Computed values

Within rev-vdW-DF2, Sb<sub>W</sub> in WMoS<sub>2</sub>Te<sub>2</sub> (P3m1) (1 in 4) is found to have a calculated gap between filled and empty levels of 0.000 eV.
Va<sub>P</sub><sup>0</sup> in In<sub>2</sub>AlPAs<sub>2</sub> (Cm) (30-atom cell, from the pure elements) was studied in r2SCAN (remark: doubtful), where its formation energy equals 3.37 eV.
the (0001) α-zirconium surface (P6<sub>3</sub>/mmc) (10.2 Å film) was studied in LDA, where its work function equals 4.64 eV. When Zr (P63/mmc) is measured, the work function is 4.05 eV (photoelectric measurement).
Within r2SCAN, WMoO<sub>6</sub> (P4cc) (remark: doubtful) is found to have a mean electron effective mass of 0.29 m_e.
Within PBE+D4, the (10-10) 4H-carborundum surface (10.7 Å film, hydrogen-capped) is found to have a calculated smallest direct gap of 2.569 eV. Experiment gives bulk SiC (cubic, F-43m) a smallest direct gap of 6.0 eV (300 K).
An ultrathin sheet of alpha-argentic fluoride (Pbca) (1 layer) was studied in rev-vdW-DF2, where its cleavage energy equals 0.54 J/m2.
Ge<sub>Si</sub><sup>0</sup> (site 2 of 5) in Si<sub>5</sub>GeN<sub>8</sub> (Pm) (42-atom cell, from the pure elements) was studied in SevenNet-0 (machine-learned potential), where its formation energy equals 2.53 eV.
LaYTa<sub>2</sub>O<sub>8</sub> (C2) was studied in PBEsol, where its lattice constant a equals 7.052 Å, its lattice constant b equals 11.13 Å and its lattice constant c equals 5.087 Å.
Within MACE-MPA-0 (machine-learned potential), Va<sub>Li</sub><sup>0</sup> in lithium zirconium nitride (P-3m1) (45-atom cell, from the pure elements) is found to have a formation energy of 1.54 eV.
the (10-10) RhCo surface (P6<sub>3</sub>/mmc) (6.8 Å film) was studied in PBEsol, where its work function equals 5.04 eV.
Within PBEsol, Va<sub>N</sub><sup>0</sup> (next to 3 Mo and 2 Zr) in ZrMoN<sub>2</sub> (P-6m2) (32-atom cell, from the pure elements) is found to have a formation energy of 1.84 eV.
Within r2SCAN, α-cristobalite SiO2 (P41212) (remark: doubtful: it includes the strain energy of another functional's geometry) is found to have a formation energy of -3.05 eV/atom. As measured, it has a formation enthalpy of -909.5 kJ/mol (α-cristobalite, 298 K).